PBEsol run on orthorhombic NiCo₂Zr₂ (Immm, orthorhombic) finished: mean atomic volume = 14.6 A^3/atom
PBEsol run on tetragonal Bi₂SnGa₂ (I4/mmm, tetragonal) finished: unit-cell parameter a = 3.813 angstrom, c = 17.56 angstrom, ρ_calc = 8.797 g/cm3, mean nearest-neighbour distance = 3.006 angstrom, average distance from Ga to its 4 nearest neighbors = 2.696 angstrom
LDA run on tetragonal ordered InSb₀.₅As₀.₅ (P4/mmm, tetragonal), 3/3 SL finished: theoretical band gap Eg = 0.00 eV [lab value: InSb0.5As0.5 (alloy, zinc blende, F-43m): band gap = 0.11 eV (film, 5 K, magneto-infrared transmission)]
PBEsol run on cubic InCu₃ (Pm3̄m, cubic) finished: mean atomic volume = 13.7 A^3/atom
PBEsol run on VB (Pnma) finished: mean atomic volume = 8.9 A^3/atom [lab value: VB (Cmcm): volume = 9.16 Å³/atom (295 K, diffraction)]
PBEsol run on rhombohedral NbKO₃ (remark: doubtful) finished: hole effective mass (harmonic mean over directions) = 1.663 m_e
PBEsol run on orthorhombic PtNiCo₂La₂ (Pmna, orthorhombic), 2/2 SL finished: total magnetic moment per atom = 0.13 Bohr magnetons per atom
GAM run on orthorhombic HfCrCN (Pmma, orthorhombic), 2/2 SL (remark: doubtful: it includes the strain energy of another functional's geometry) finished: formation enthalpy = -0.11 eV atom⁻¹
HSE06 run on orthorhombic Pt₃Pd₃Nb₂ (Pmmn, orthorhombic), 2/2 SL finished: mean atomic volume = 15.3 A^3/atom
PBEsol run on tetragonal Pd₃Pt₂Co₂Fe (I4mm, tetragonal), 1/1 SL (remark: doubtful) finished: total magnetic moment per atom = 1.01 Bohr magnetons per atom
AM05 run on tetragonal PbInLu₆C₂ (P4/mmm, tetragonal), 1/1 SL finished: density of electronic states g(E) within roughly 0.4 eV on either side of the Fermi level = 0.287 states/eV per atom
PBEsol run on orthorhombic ordered Mo₀.₅W₀.₅Fe₃ (Amm2, orthorhombic), 1/1 SL finished: total magnetic moment per atom = 1.30 Bohr magnetons per atom
PET-OMAD-S (machine-learned potential) run on trigonal CuYMgAs₂ (P3m1, trigonal) finished: formation enthalpy = -0.83 eV atom⁻¹
SevenNet-l3i5 (machine-learned potential) run on In₂O, 2D sheet (remark: doubtful: it includes the strain energy of another functional's geometry) finished: formation enthalpy = -0.50 eV atom⁻¹
optB88-vdW run on hexagonal ordered RbZnAs₀.₅P₀.₅ (P6̄m2, hexagonal), 1/1 SL finished: hole effective mass (harmonic mean over directions) = 0.085 m_e, arithmetic mean of the Voigt and Reuss shear moduli = 23.79 GPa, E_Hill = 57.93 GPa, highest phonon frequency at q = 0 for the cell used in the calculation = 283.9 cm⁻¹, Poisson's ratio (Hill) = 0.218, isotropic aggregate VP = 4.040 km s⁻¹
PBEsol run on orthorhombic ordered Sn₀.₅Ge₀.₅SiC (Pmm2, orthorhombic), 2/2 SL finished: mean atomic volume = 15.2 A^3/atom
HISS+SOC run on rhombohedral Ti₄PtRh₂ (R3̄m, rhombohedral) finished: theoretical band gap Eg = 0.00 eV
PBEsol run on orthorhombic ZnNi₂Fe₂Ta (Imm2, orthorhombic), 1/1 SL finished: total magnetic moment per atom = 0.48 Bohr magnetons per atom
PBEsol run on BeMg2SSe2 (Imm2) finished: mean atomic volume = 21.6 A^3/atom
PET-OMat-S (machine-learned potential) run on Rb2Cd2SbBi (P4mm) finished: formation enthalpy = -0.35 eV atom⁻¹
r2SCAN run on rhombohedral ordered Ba₀.₅Sr₀.₅PbBr (R3̄m, rhombohedral), 2/2 SL finished: formation enthalpy = -1.54 eV atom⁻¹
PBEsol run on hexagonal ordered LiTa₀.₅Nb₀.₅O₂ (P6̄m2, hexagonal), 3/3 SL finished: formation enthalpy = -2.51 eV atom⁻¹
OFR2 run on hexagonal CuNiLaNaAs₂ (P6̄m2, hexagonal), 2/2 SL finished: density of electronic states g(E) within roughly 0.4 eV on either side of the Fermi level = 0.526 states/eV per atom
r2SCAN run on tetragonal RhCrNb₂ (P4/mmm, tetragonal) finished: mean atomic volume = 15.3 A^3/atom
SevenNet-0 (machine-learned potential) run on orthorhombic Al₃CuNi₂ (Cmmm, orthorhombic) finished: formation enthalpy = -0.53 eV atom⁻¹
r2SCAN run on tetragonal ZrHf₂GeN₄O₂ (P4mm, tetragonal), 1/1 SL finished: mean atomic volume = 16.3 A^3/atom
PBEsol run on rhombohedral Au₂Cr₃V₃ (R32, rhombohedral), 1/1 SL finished: spin polarization near EF = -7.47 %
MS-PBEl run on L12 Ni₃Mn (Pm3̄m, cubic) (remark: doubtful: it includes the strain energy of another functional's geometry) finished: formation enthalpy = -0.19 eV atom⁻¹
LAK run on rhombohedral Hf₂Mg (R3̄m, rhombohedral) finished: theoretical band gap Eg = 0.00 eV
PBEsol run on orthorhombic CdPt₅ (Cmmm, orthorhombic) finished: formation enthalpy = -0.12 eV atom⁻¹
HSE06 run on triclinic Cu₂ScLaCa₂Se₆ (P1̄, triclinic), 2/2 SL finished: average distance from La to its 6 nearest neighbors = 2.948 angstrom
PET-OMAD-S (machine-learned potential) run on Ti3Nb (Pmmn) finished: formation enthalpy = 0.06 eV atom⁻¹